TiVMoC$_2$ (space group R3m) was studied in PBEsol, where its cell length a equals 2.994 angstrom, its c lattice constant equals 21.04 angstrom, its calculated density equals 6.671 g/cc and its average nearest-neighbor distance equals 2.073 angstrom. Ge$_3$Si (space group P3m1) (-4.5% biaxial strain parallel to (0001)) was studied in r²SCAN, where its cell length a equals 3.771 angstrom, its c lattice constant equals 6.611 angstrom, its calculated density equals 5.018 g/cc, its average nearest-neighbor distance equals 2.351 angstrom, its shortest Ge–X distance (X in the first shell) equals 2.338 angstrom and its first-shell Ge bond distance (max.) equals 2.443 angstrom. Within PBEsol, WC-type MoP is found to have a cell length a of 3.209 angstrom, a c lattice constant of 3.173 angstrom, a calculated density of 7.447 g/cc and an average nearest-neighbor distance of 2.439 angstrom. Experimentally, it has a = 3.23 Å (hP2) and a density of 7.271 g/cm³ (X-ray). hexagonal close-packed Re (+2.4% biaxial strain parallel to (0001)) was studied in PBEsol, where its cell length a equals 2.817 angstrom, its c lattice constant equals 4.369 angstrom, its calculated density equals 20.60 g/cc, its average nearest-neighbor distance equals 2.723 angstrom, its shortest Re–X distance (X in the first shell) equals 2.723 angstrom and its first-shell Re bond distance (max.) equals 2.817 angstrom. Measurements on unstrained Re (P63/mmc) find a = 2.76, c = 4.458 Å (powder X-ray diffraction). Measurements on unstrained Re (hcp, P63/mmc) find a density of 21 g/cm³ (293 K).